B1 InN, lattice parameters set to ScN values by MACE-MPA-0 (machine-learned potential) -> bulk modulus 321 GPa; vs observed: unstrained InN (Fm-3m): bulk modulus = 170 GPa
Nb2VCN2 (I4mm) by SevenNet-l3i5 (machine-learned potential) -> bulk modulus 262 GPa
tetragonal PtAl2 (I4/mmm, No. 139) by PW91 -> D(E) averaged from about 0.2 eV below to about 0.2 eV above E_F 0.239 states/eV per atom, ⟨v_F⟩ 9.868 10⁵ m/s
hexagonal LiNbO2 (P63/mmc, No. 194), ε_biax = -2% in the (11-20) plane by HSE06@PBE -> calculated band gap 2.22 eV